{"formula": "shortite Na2Ca2C3O9", "case": "germanium dopant on a carbon site (GeC) (site 1 of 2), 1/6 substitution", "xc": "DD-RSH-CAM", "computed widest gap near the Fermi level [eV]": 8.288, "computed gap between filled and empty levels [eV]": 8.288, "experimental value": "undoped Na2Ca2C3O9 (Amm2): optical gap 6.05 eV (powder, UV cutoff edge in diffuse reflectance)"}